formula & space group & system & method & remark & result & measured \\
\hline
monoclinic ordered Sn0.5Ge0.5Se0.75Te0.25 & Pm & +2.25% [010]/[001] shear strain & GW (G0W0 from PBE) & doubtful: the k-points may have missed a band edge, or a crossing of bands & calculated Eg (direct) 0.967 eV & - \\
monoclinic SnHfS4 & P2_1/m & - & GW (G0W0 from PBE) & - & calculated Eg (direct) 0.989 eV & - \\
trigonal ordered Hf0.5Ti0.5O2 & P-3m1 & in the HfSiO4 lattice & HSEsol & - & calculated Eg (direct) 5.816 eV & - \\
rutile-type NiF2 & - & (001) in-plane biaxial strain of -1.6% & HSE06 & - & calculated Eg (direct) 6.013 eV; maximum local spin moment 1.778 μB & unstrained NiF2 (P42/mnm): band gap 9.0 eV, ordered moment 1.99 μB (for Ni, at a low temperature) \\
AlGa5Se6 & - & sheet, -1.5% biaxial strain in its plane & HSE06@PBE & - & calculated Eg (direct) 3.174 eV & - \\
hexagonal ZnPbTe2 & P-6m2 & - & LDA & doubtful: the gap is so narrow that the bands may be crossed or inverted & calculated Eg (direct) 0.054 eV & - \\
orthorhombic ordered Ge1.5Si1.5N4 & Imm2 & (001) in-plane biaxial strain of +1.5% & HSE06@PBE & - & calculated Eg (direct) 3.468 eV & - \\
Mg2TiGeO6 & R3 & - & GGA-PBE & - & calculated Eg (direct) 3.240 eV & - \\
beta-Sn3N4 & P6_3/m & - & HSE06@PBE & - & calculated Eg (direct) 1.310 eV & Sn3N4 (γ, spinel, Fd-3m): band gap 1.55 eV \\
tetragonal HfSi4C5 & I-4 & - & GFN1-xTB (tight binding) & - & calculated Eg (direct) 1.825 eV & - \\
monoclinic VCa2N3 & C2/c & - & B3LYP & - & calculated Eg (direct) 3.319 eV & - \\
rhombohedral BiNaPI & R3m & - & GGA-PBEsol & - & calculated Eg (direct) 1.374 eV & - \\
trigonal Te2MoO9 & P-3m1 & - & GGA-PBE & doubtful: the gap is so narrow that the bands may be crossed or inverted & calculated Eg (direct) 0.433 eV & - \\
Pb2ZrTiO6 & P4mm & -3% biaxial strain in the (001) plane & HSE06 & - & calculated Eg (direct) 3.869 eV & - \\
alpha-SnSe & Pnma & (100) in-plane biaxial strain of -0.8% & PW91 & - & calculated Eg (direct) 0.645 eV & unstrained SnSe (Pnma): smallest direct gap 1.3 eV (bulk) \\
orthorhombic Bi2ZnBa2 & Ibam & - & GGA-PBE & doubtful: the gap is so narrow that the bands may be crossed or inverted & calculated Eg (direct) 0.359 eV & - \\
orthorhombic Mg4Cd3O7 & Imm2 & uniaxially strained by -0.5% along [010] & r²SCAN & - & calculated Eg (direct) 1.701 eV & - \\
GeSiO4 & I-4 & +2.4% biaxial strain in the (110) plane, other dimensions held & PBE0@PBE & - & calculated Eg (direct) 7.448 eV & - \\
trigonal Ga2InBiO6 & P-3m1 & - & GGA-PBE & - & calculated Eg (direct) 1.788 eV & - \\
trigonal ordered Mg0.5Zn0.5O & P3m1 & (0001) in-plane biaxial strain of +1.5% & HSE06@PBE & - & calculated Eg (direct) 3.571 eV & Mg0.5Zn0.5O (alloy, P63mc): band gap 4.5 eV (film) \\
hexagonal ordered In0.5Ga0.5S & P-6m2 & in the InGaSe2 lattice & PBE0@PBE & - & calculated Eg (direct) 1.937 eV & - \\
trigonal ordered In0.75Ga0.25Se & P3m1 & - & PBE+D3(BJ) & - & calculated Eg (direct) 0.323 eV & - \\
cubic TiPbO3 & Pm-3m & - & PBE0 & - & calculated Eg (direct) 3.423 eV & - \\
monoclinic Ge6TeSe5 & Cm & ε = +2.4% along [001], all other strain components zero & HSE06@PBE & doubtful: the step to a band edge, which was taken from another method's bands, may not hold here & calculated Eg (direct) 0.498 eV & - \\